With DFT (PBEsol), we obtain for monoclinic InTl<sub>3</sub>K<sub>2</sub>Br<sub>6</sub> in C2 (+1.5% (001) biaxial strain) a lowest Γ-point phonon frequency excluding acoustic modes (imaginary reported as negative) of 24.77 1/cm, a mean electronic dielectric constant ε<sub>∞</sub> of 4.398 and a directionally averaged long-wavelength refractive index of 2.097.
Calculations on cubic InSr<sub>3</sub>O in Pm-3m with r2SCAN meta-GGA yield an average DOS within approximately ±0.2 eV of the Fermi level of 0.844 states/eV per atom.
Calculations on cubic CuPdTiY in F-43m with HSE06 hybrid DFT yield a lowest Γ-point phonon frequency excluding acoustic modes (imaginary reported as negative) of 77.37 1/cm.
Calculations on RaAuSeF in P4/nmm (on the lattice of RaAuSF) with mBJ yield a calculated bandgap energy of 1.16 eV.
Calculations on GaAlPSb in I212121 with HSE06 hybrid DFT yield a lattice parameter along the a axis of 5.799 Å, a b of 5.800 Å, a cell length c of 11.66 Å, a crystal density of 4.225 g/cc and an avg. NN distance r<sub>NN</sub> of 2.471 Å.
Calculations on trigonal MoZrW<sub>2</sub>S<sub>8</sub> in P3m1 with rVV10 yield a ΔE<sub>f</sub> of -1.00 eV/atom.
With r2SCAN+SOC, we obtain for monoclinic PtSrBaBr in P2<sub>1</sub>/m a volume per atom of 32.5 Å³ per atom.
With r2SCAN meta-GGA, we obtain for corundum-type V2O3 in R-3c an average DOS within approximately ±0.4 eV of the Fermi level of 0.479 states/eV per atom, a spin polarization near E<sub>F</sub> of 99.14 % and a largest local magnetic moment (spin contribution) of 1.660 μ_B. In experiments on it, the ordered moment is 1.2 μB (for V).
With HSE12s+SOC, we obtain for Pt3Rh in Pm-3m (at 6 GPa) (remark: without LO-TO splitting) a highest optical phonon frequency at Γ of 220 1/cm.
Calculations on HfIn3N4 in Pm-3m (-0.8% biaxial strain in the (110) plane) with HSE06 hybrid DFT yield an average DOS within approximately ±0.2 eV of the Fermi level of 0.241 states/eV per atom, a strain energy E<sub>s</sub> of 1.197 meV per atom and a direction-averaged in-plane stress σ<sub>ip</sub> (positive for tension) of -1.947 GPa.
Calculations on orthorhombic sodium metaborate in Cmc2<sub>1</sub> (uniaxial strain ∥ [010]: +3%) with HSE06 hybrid DFT yield a lattice parameter along the a axis of 3.948 Å, a b of 11.90 Å, a cell length c of 4.454 Å, a crystal density of 2.088 g/cc, an avg. NN distance r<sub>NN</sub> of 1.582 Å and a shortest Na nearest-neighbour distance of 2.281 Å. In the lab, unstrained NaBO2 (hexagonal, R-3c) shows a density of 2.464 g/cm³.
With mBEEF, we obtain for PtCo3Al4 in P4/mmm a ΔE<sub>f</sub> of -0.80 eV/atom.
Calculations on tetragonal Sn<sub>4</sub>GeTe<sub>5</sub> in I4 (+2.25% shear deformation between [100] and [001]) with r2SCAN meta-GGA yield a lowest Γ-point phonon frequency excluding acoustic modes (imaginary reported as negative) of 34.72 1/cm.
Calculations on rhombohedral ZnSb<sub>2</sub>Se in R3m with DFT-LDA (remark: doubtful: the gap is so narrow that the bands may be crossed or inverted) yield a calculated bandgap energy of 0.08 eV.
With DFT-LDA, we obtain for YCu2Al3 in P6/mmm a volume per atom of 15.8 Å³ per atom.
Calculations on rhombohedral InAl<sub>3</sub>AsBi<sub>3</sub> in R3m with PET-OMAD-S (machine-learned potential) yield a ΔE<sub>f</sub> of 0.03 eV/atom.
With vdW-DF-cx, we obtain for trigonal Sr<sub>2</sub>TeI<sub>2</sub> in P-3m1 (-1% (0001) biaxial strain) a calculated minimum vertical band gap of 3.491 eV.
With DFT (PBEsol), we obtain for tetragonal SnCu<sub>2</sub> in P4/nmm an average DOS within approximately ±0.2 eV of the Fermi level of 0.318 states/eV per atom, a Drude plasma energy ħω_p averaged over directions of 8.089 eV, an in-plane Drude plasma frequency of 8.381 eV, a Drude plasma frequency for light polarized along c of 7.470 eV, a directionally averaged resistivity–mean free path product of 8.252 10⁻¹⁶ Ω m² and an ab-plane ρ × λ of 7.713 10⁻¹⁶ Ω m².
With HSE06 hybrid DFT, we obtain for tetragonal InZrHf<sub>2</sub>C in P4/mmm (at the lattice parameters of Hf<sub>2</sub>TiInC) a lowest Γ-point phonon frequency excluding acoustic modes (imaginary reported as negative) of 133.9 1/cm.
With r2SCAN meta-GGA, we obtain for tetragonal Ga<sub>2</sub>V<sub>2</sub>Y in I4/mmm (at a pressure of 5 GPa) a dilatation ΔV/V of -3.949 %.
Calculations on tetragonal Zn<sub>2</sub>MnBa<sub>2</sub>P<sub>2</sub>O<sub>2</sub> in I4/mmm with DFT (PBEsol) (remark: without LO-TO splitting) yield a highest optical phonon frequency at Γ of 410 1/cm.
With r2SCAN meta-GGA, we obtain for rhombohedral Ge<sub>7</sub>S<sub>2</sub>Se<sub>2</sub>Te<sub>3</sub> in R-3m a volume per atom of 23.3 Å³ per atom.
With HSE06 hybrid DFT, we obtain for trigonal Sc<sub>2</sub>La<sub>4</sub>O<sub>9</sub> in P-3m1 a crystal density of 5.991 g/cc, an avg. NN distance r<sub>NN</sub> of 2.273 Å, a lattice parameter along the a axis of 3.777 Å, a cell length c of 17.71 Å and a mean Sc-site bond distance (CN = 4) of 2.164 Å.
Calculations on Al3GaO6 in Pc (+2% uniaxial strain along [010]) with HISS yield a calculated bandgap energy of 7.40 eV. Experimentally, Al3GaO6 (alloy, R-3c) has a band gap of 7.88 eV (film, XPS energy-loss onset).
With Stillinger-Weber (force field), we obtain for monoclinic CdZn<sub>3</sub>STe<sub>3</sub> in Cm a S-wave velocity of the polycrystalline material of 2.189 km/s and a Debye temperature derived from elastic moduli of 242.3 K.
Calculations on tetragonal SnPdNi<sub>2</sub> in P4/mmm with PET-OMat-S (machine-learned potential) yield a Debye temperature derived from elastic moduli of 346.4 K.
With r2SCAN meta-GGA, we obtain for tetragonal TlNi<sub>2</sub>Pd in P4/mmm an average DOS within approximately ±0.2 eV of the Fermi level of 0.781 states/eV per atom, an average electron speed at the Fermi level of 2.780 10⁵ m/s, a spin polarization near E<sub>F</sub> of -67.99 % and a largest local magnetic moment (spin contribution) of 0.471 μ_B.
Calculations on rhombohedral Y<sub>2</sub>OSeF<sub>2</sub> in R-3m with r2SCAN meta-GGA (remark: without LO-TO splitting) yield a highest optical phonon frequency at Γ of 553 1/cm.
With DFT-LDA, we obtain for SnSi5 in Imm2 (remark: doubtful: the gap is so narrow that the bands may be inverted) a conduction-band effective mass of 0.26 m_e.
Calculations on rhombohedral LaK<sub>2</sub>RbCl<sub>6</sub> in R3 with MACE-MPA-0 (machine-learned potential) (remark: without LO-TO splitting) yield a highest optical phonon frequency at Γ of 229 1/cm.
Calculations on rhombohedral Al<sub>2</sub>In<sub>2</sub>P<sub>3</sub>Sb in R3m (+2% (11-20) biaxial strain) with HSE06 hybrid DFT yield an out-of-plane strain ε<sub>⊥</sub> for the (11-20) orientation of -1.172 %.
With BEEF-vdW, we obtain for tetragonal Ag<sub>3</sub>Pt in P4/mmm an average DOS within approximately ±0.2 eV of the Fermi level of 0.370 states/eV per atom and an average electron speed at the Fermi level of 8.353 10⁵ m/s.